Calculated properties

compound	space group	system	functional	volume [Å³/atom]	observed
ordered Ga0.25Al0.75N	C2/m, No. 12	-2% (001) biaxial strain	PET-OMat-S (machine-learned potential)	8.5	-
AgAlGeS4	I-4, No. 82	-	DFT (LDA)	20.5	-
Cu2AgSn2	P-3m1, No. 164	-	DFT-PBEsol	18.4	-
gray Se	-	at p = 2 GPa	r2SCAN+D3(BJ)	24.4	Se (P3121) at ambient pressure: volume = 26.10 Å³/atom (diffraction)
TlCu2InCl6	R-3, No. 148	at p = 2 GPa	hybrid DFT (HSE06)	25.8	-
ordered InAs0.25Sb0.75	Pmm2, No. 25	+2% (001) biaxial strain	hybrid DFT (HSE06)	34.0	-
Li2SnO3	Cmmm, No. 65	uniaxially strained by +1.2% along [100]	DFT (r2SCAN)	10.4	-
B20 MnSi	P213, No. 198	+2.25% (001) biaxial strain	DFT (r2SCAN)	12.2	unstrained MnSi (P213): volume = 11.84 Å³/atom (diffraction)